Formula, Symmetry, System, experimental value, Functional, Remark, Result
Si2CO6, C222, -, -, PBEsol, -, theoretical electronic band gap 5.7 eV
Pb₂GeSi₅, #8, -, -, MACE-MPA-0 (machine-learned potential), -, minimum optical phonon frequency ω_min at the Γ point (imaginary modes negative) 43.33 cm^-1
Pb₂TeSeO₆, #6, on the lattice of Ba2TeSeO6, -, PBEsol, -, conduction-band effective mass 0.50 m₀
InGa₂As₃, #119, -1.6% biaxial strain in the (001) plane, -, GFN1-xTB (tight binding), without LO-TO splitting, highest phonon wavenumber at q = 0 (without LO–TO splitting) 244 cm^-1
Rb₂ThF₆, #189, on the lattice of K2ThF6, -, SevenNet-0 (machine-learned potential), -, Hill-averaged shear modulus G_H 20.63 GPa; Young's modulus (Voigt–Reuss–Hill average) 55.78 GPa; single-crystal elastic constant C11 86.96 GPa; single-crystal elastic constant C12 56.20 GPa; single-crystal elastic constant C13 37.45 GPa; single-crystal elastic constant C33 130.8 GPa
AuGaSSe, -, atomically thin sheet, -, PBEsol+D3(BJ), -, DOS within ~0.2 eV of E_F 0.584 states/eV per atom
rhombohedral BiFeO₃, -, at 2 GPa, "BiFeO3 (R3c) at ambient pressure: ordered moment = 3.8 μB (for Fe, approximate)", PBE, -, largest on-site spin moment 3.506 μ_B
K₂PtC₂, #164, +5.4% shear strain between [11-20] and [1-100], -, PBE, doubtful, ε_∞ (isotropic average) 8.499; long-wavelength index of refraction (isotropic average) 2.915
Ba₂SnTiO₆, #123, +1.5% biaxial strain in the (110) plane, -, PBEsol, -, lattice strain Δd/d_0 of the (110) planes -0.957 %
MnPtCoPd, #99, -, -, PBEsol, not the ground state, "DOS within ~0.2 eV of E_F 0.900 states/eV per atom; mean Fermi velocity ⟨v_F⟩ 3.090 10⁵ m/s; spin polarisation in the vicinity of the Fermi level -58.65 %; largest on-site spin moment 3.634 μ_B; direction-averaged Drude plasma frequency 5.680 eV; bare in-plane plasma frequency ω_p,ab 5.993 eV"
TiS2, -, "sheet, on the lattice of SnS2", -, HSE06, -, theoretical electronic band gap 1.5 eV
Zn2SeTe, P3m1, -3.6% uniaxial strain along [0001], -, PBE+D3(BJ), -, conduction-band effective mass 0.11 m₀
Mg2PBr, P-6m2, -, -, HSE06@PBE, -, theoretical electronic band gap 1.6 eV
CePdGa₆, #123, -, -, r2SCAN, -, mean atomic volume 18 Å3/atom
CsCl-type TiFe, -, -, volume = 13.18 Å³/atom (diffraction), r2SCAN, -, mean atomic volume 13 Å3/atom
rock-salt BaSe, Fm-3m, +1.5% biaxial strain in the (001) plane, unstrained BaSe (Fm-3m): volume = 35.94 Å³/atom (diffraction), PET-OMAD-S (machine-learned potential), -, mean atomic volume 36 Å3/atom